Computed values

- CsCl-type CsI (space group Pm-3m): HSE06+D3 polycrystalline shear modulus G 9.29 GPa, effective isotropic Young modulus Y 22.9 GPa, orientation-averaged Poisson's ratio 0.230, elastic modulus C11 26.7 GPa, elastic modulus C12 7.8 GPa, elastic modulus C13 7.8 GPa; vs experimental value: shear modulus = 7.3 GPa (CsCl type), Young's modulus = 18 GPa, Poisson's ratio = 0.27 (cubic, polycrystal, 293 K), C11 = 24.46 GPa (CsCl type, single crystal, 298 K), C12 = 6.7 GPa (single crystal, 298 K, adiabatic)
- cubic Laves phase NbCo₂: PBE spin magnetic moment μS on the niobium atom 0.00 μ_B, spin magnetic moment μS on the cobalt atom 0.00 μ_B
- half-Heusler TiCoSb: rev-vdW-DF2 atomic volume 17 Å^3/atom
- TaFe₂ (space group P6₃/mmc): HSE06 lattice parameter along the a axis 4.943 Å, cell parameter along the c axis 8.020 Å; vs experimental value: a = 4.8, c = 7.84 Å (MgZn2 type (C14))
- inverse Heusler Fe₂CoSi: r2SCANh net magnetization 1.5 Bohr magnetons per atom; vs experimental value: saturation moment per atom = 1.22 μB (polycrystal, 5 K, SQUID magnetometry at 5 T)
- Pb7O4(BO3)Br3 (space group C2/c): r2SCAN+D3 theoretical Eg 2.2 eV
- skutterudite CoSb₃: PBEsol, at 300 K with vibrations, on the crystal relaxed again in that atomic volume 23 Å^3/atom; vs experimental value: volume = 23.05 Å³/atom (diffraction)
- half-Heusler ZrNiSn: r2SCAN, corrected for spin-orbit coupling enthalpy of formation -0.8 eV atom⁻¹
- CdSiP₂ (space group I-42d): HSEsol (remark: the highest of several in any direction) longitudinal-optical (LO) phonon frequency at the Brillouin zone center 522 cm⁻¹
- LaFe4Sb12 (space group Im-3): HSE06+D3 (remark: in its own antiferromagnetic order) net magnetization 0.0 Bohr magnetons per atom
- NaYbS₂ (space group R-3m), single point on the r2SCAN geometry: HSE06 theoretical minimum direct energy gap 2.24 eV
- cubic Laves phase NdIr₂: r²SCAN lattice parameter along the a axis 7.645 Å; vs experimental value: a = 7.605 Å (C15 Cu2Mg type)
- Eu₉MgB₂₀O₄₁S₂ (space group P6₃/m): r2SCANh net magnetization 0.8 Bohr magnetons per atom
- dolerophanite (Cu₂O(SO₄)): HSE06+D3 theoretical minimum direct energy gap 3.54 eV
- Ba₃Dy₂P₄S₁₆ (space group Pbcn): optB88-vdW enthalpy of formation -1.3 eV atom⁻¹
- B2 ScIr: PBE0 net magnetization 0.0 Bohr magnetons per atom
- sillenite Bi₁₂SiO₂₀: HSEsol elastic modulus C33 139 GPa, elastic modulus C44 24.7 GPa, elastic modulus C66 24.7 GPa; vs experimental value: C44 = 24.7 GPa
- orthorhombic Sb₂S₃: rVV10 elastic modulus C33 49.8 GPa, elastic modulus C44 28.3 GPa, elastic modulus C66 5.2 GPa
- Re₂Al (space group I4/mmm): BLYP lattice parameter along the a axis 3.030 Å, cell parameter along the c axis 9.778 Å; vs experimental value: a = 2.98, c = 9.58 Å (powder)
- Zr₂SnC MAX phase (space group P6₃/mmc): HSE06, corrected for spin-orbit coupling enthalpy of formation -0.9 eV atom⁻¹
- B2 TiOs (space group Pm-3m): BEEF-vdW atomic volume 15 Å^3/atom; vs experimental value: volume = 14.47 Å³/atom (diffraction)
- gamma-Ni₃₁Si₁₂: revPBE+D3 net magnetization 0.0 Bohr magnetons per atom
- β-SrCN₂: r2SCAN-L atomic volume 17 Å^3/atom; vs experimental value: volume = 17.12 Å³/atom (293 K, diffraction)
- monoclinic ZnAs₂: PBEsol lattice parameter along the a axis 9.210 Å, b-axis lattice constant 7.664 Å, cell parameter along the c axis 8.003 Å, angle between the a and c axes 102.57 degrees; vs experimental value: a = 9.287, b = 7.691, c = 8.01 Å (X-ray diffraction, on the paper's own axes)